Simulation summary

r²SCAN gives RuCo$_{2}$Ta (P4/mmm) a magnetic moment of 0.00 μB/atom.

r2SCAN+rVV10 predicts that Be$_{4}$PoSe$_{3}$ (Pm) has a magnetic moment of 0.00 μB/atom.

r²SCAN gives Cs$_{5}$F$_{4}$ (P$\bar{3}$m1) a magnetic moment of 0.00 μB/atom.

r2SCAN+rVV10 predicts that GeSe$_{2}$ (I2$_{1}$2$_{1}$2$_{1}$) has a magnetic moment of 0.00 μB/atom.

r²SCAN predicts that Pb$_{2}$RuHf$_{2}$ (I4/mmm) has a magnetic moment of 0.00 μB/atom.

r2SCAN+rVV10 predicts that Hf$_{2}$CBi$_{2}$ (R$\bar{3}$m) has a magnetic moment of 0.00 μB/atom.

r2SCAN+rVV10 gives Ca3MgTeSe3 (P4/mmm) a magnetic moment of 0.00 μB/atom.

r2SCAN+rVV10 gives Sn$_{9}$CuIrK$_{4}$ (I4mm) a magnetic moment of 0.00 μB/atom.

HSE predicts that Cu10Mn2Sb4S13 (I-42m) has a magnetic moment of 0.00 μB/atom.

r2SCAN+rVV10 predicts that ZnMg$_{3}$SrTe$_{5}$ (P2$_{1}$3) has a magnetic moment of 0.00 μB/atom.

r2SCAN+rVV10 gives CdNaKTe$_{2}$ (Cmc2$_{1}$) a magnetic moment of 0.00 μB/atom.

HSEsol predicts that Zn$_{8}$Mg$_{3}$TlTe$_{12}$ (P1) has a magnetic moment of 0.00 μB/atom.

r2SCAN+rVV10 gives CuEuSb (P6$_{3}$/mmc) a magnetic moment of 2.34 μB/atom. When it is measured, the saturation moment per atom is 2.067 μB (hexagonal ABC-type layered, single crystal, 2 K, magnetisation).

r2SCAN+D4 gives Sc2S3 (C2/m) a magnetic moment of 0.00 μB/atom.

r2SCAN+rVV10 predicts that VPdKO$_{4}$ (C2/m) has a magnetic moment of 0.00 μB/atom.

r²SCAN gives ordered MgSe$_{0.5}$S$_{0.5}$ (Pmmn) a magnetic moment of 0.00 μB/atom.

r²SCAN predicts that Lu2Sn2O7 (Fd-3m) has a magnetic moment of 0.00 μB/atom.

HSE predicts that OsSbP (P2$_{1}$/c) has a magnetic moment of 0.00 μB/atom.

HSE06+D3 predicts that In$_{4}$Bi$_{2}$S$_{9}$ (P2$_{1}$/m) has a magnetic moment of 0.00 μB/atom.

r²SCAN gives calcium ferrite-type Al$_{2}$CaO$_{4}$ a magnetic moment of 0.00 μB/atom.

r2SCAN+rVV10 gives ScO (Fm-3m) a magnetic moment of 0.00 μB/atom.

r2SCAN+rVV10 gives CdGaSbTe (R3m) a magnetic moment of 0.00 μB/atom.

HSEsol gives Al2SbAs (I-42d) a magnetic moment of 0.00 μB/atom.

rev-vdW-DF2 gives Lu$_{2}$SeS$_{2}$ (R$\bar{3}$m) a magnetic moment of 0.00 μB/atom.

r²SCAN predicts that ordered Hg$_{0.6}$Zn$_{0.4}$BeTe$_{2}$ (I$\bar{4}$) has a magnetic moment of 0.00 μB/atom.

r2SCAN+rVV10 predicts that TaTiN$_{3}$ (C2/m) has a magnetic moment of 0.00 μB/atom.

r2SCAN+U gives LiSr$_{8}$Cu$_{3}$As$_{7}$O$_{32}$S (Pm) (remark: the magnetic order is undecided) a magnetic moment of 0.02 μB/atom.

r²SCAN predicts that Ni$_{2}$WTa$_{3}$N (I4$_{1}$/amd) has a magnetic moment of 0.00 μB/atom.

r²SCAN gives Y$_{7}$Li$_{3}$Ge$_{2}$S$_{8}$ (P1) a magnetic moment of 0.00 μB/atom.

r²SCAN gives TaSnN$_{2}$ (P6$_{3}$/mmc) (remark: the magnetic order is undecided) a magnetic moment of 0.13 μB/atom.

r²SCAN predicts that Hg$_{2}$AgLu (Fm$\bar{3}$m) has a magnetic moment of 0.00 μB/atom.

r²SCAN predicts that Be$_{8}$CaC$_{3}$N$_{2}$ (P$\bar{3}$m1) has a magnetic moment of 0.00 μB/atom.